Simulation summary

| formula | space group | case | measured | method | result |
|---|---|---|---|---|---|
| Ba3P4 | Fdd2, orthorhombic | lattice parameters set to Sr3P4 values | - | r2SCAN | harmonic mean of the directional hole effective masses 0.857 m0 |
| Mg3MnO4 | C2/m, monoclinic | - | - | PBEsol | highest spin moment of any atom 4.032 μ_B |
| PtPb4 | Ccce, orthorhombic | - | PtPb4 (P4/nbm): volume = 26.55 Å³/atom (diffraction) | revTPSS | cell volume per atom 26.8 Å³/atom |
| HgCdSTe | R3m, rhombohedral | - | - | PET-OMat-S (machine-learned potential) | arithmetic mean of the Voigt and Reuss shear moduli 9.38 GPa; Young's modulus (Voigt–Reuss–Hill average) 25.98 GPa; single-crystal elastic constant C11 56.82 GPa; single-crystal elastic constant C12 27.73 GPa; single-crystal elastic constant C13 25.52 GPa; single-crystal elastic constant C33 69.75 GPa |
| Al4PAs2Sb | Pm | -0.75% biaxial strain in the (010) plane | - | PBEsol | longest center-to-vertex distance in the P coordination polyhedron 2.404 Å; εzz (z normal to the (010) plane) 0.533 % |
| WCoCuAl | P4mm, tetragonal | -1% uniaxial strain parallel to [100] | - | PBEsol | cell volume per atom 12.5 Å³/atom |
| Li6CS | P-6m2 | - | - | PBEsol | cell volume per atom 12.4 Å³/atom |
| CoRu | Cmmm | at 6 GPa | - | PBE | electronic DOS in a window of about ±0.2 eV centered on the Fermi energy 1.536 states/eV per atom; Fermi-surface average of vF 3.436 10⁵ m/s; spin polarisation of the electronic states near the Fermi level -17.13 %; highest spin moment of any atom 1.561 μ_B |